According to r²SCAN, Pb at the In position (next to 6 Au and 4 Cu) in Au3CuIn2 in P4mm (1/8 substitution) has a lattice parameter a of 3.650 Å, a cell parameter along the c axis of 8.412 Å, an average distance from the impurity site to the 10 nearest atoms of 2.962 Å and a change in cell volume per atom of 1.797 %. At the r²SCAN level, Ga at the In position in In2Si2O7 (indium pyrosilicate) in Fd-3m (1/8 substitution) shows a lattice parameter a of 9.415 Å, an average distance from the impurity site to the 2 nearest atoms of 1.886 Å and a change in cell volume per atom of -0.853 %. According to r²SCAN, a Mo substitutional in Ge (germanium) in P-3m1 (1/36 substitution) has a lattice parameter a of 4.006 Å, a cell parameter along the c axis of 6.610 Å, an average distance from the impurity site to the 4 nearest atoms of 2.494 Å and a change in cell volume per atom of 0.760 %. According to r²SCAN, N5Nb2Ta3 in P-6m2 has a lattice parameter a of 2.943 Å and a cell parameter along the c axis of 14.41 Å. In the lab, Tl2HgSiTe4 (I-42m) shows a = 8.393, c = 7.04 Å (powder, X-ray diffraction) and a density of 7.687 g/cm³ (tetragonal, X-ray density). According to GGA-PBEsol, Tl2HgSiTe4 in I-42m has a lattice parameter a of 8.326 Å, a cell parameter along the c axis of 6.985 Å, a density of 7.872 g cm⁻³, an avg. NN distance rNN of 2.809 Å and a shortest nearest-neighbor distance of 2.552 Å. According to GGA-PBEsol, Sn2HgBi2 in P-1 has a lattice parameter a of 4.621 Å, a b-axis length of 5.318 Å, a cell parameter along the c axis of 6.585 Å, a density of 10.06 g cm⁻³, an avg. NN distance rNN of 3.068 Å and a shortest nearest-neighbor distance of 3.065 Å. At the r²SCAN level, Sn at the Bi position in Bi2Cs3 in C2/c (dopant: Sn, 25%) shows a lattice parameter a of 10.33 Å, a b-axis length of 10.35 Å, a cell parameter along the c axis of 10.34 Å, a mean nearest-neighbor distance dNN of the dopant site of 2.791 Å and a change in cell volume per atom of 0.359 %. In experiments on CsH3Mg (R-3m), a = 6.252, c = 22.382 Å (X-ray and neutron powder diffraction at ambient conditions). According to HSE, CsH3Mg in R-3m has a lattice parameter a of 6.226 Å and a cell parameter along the c axis of 22.26 Å.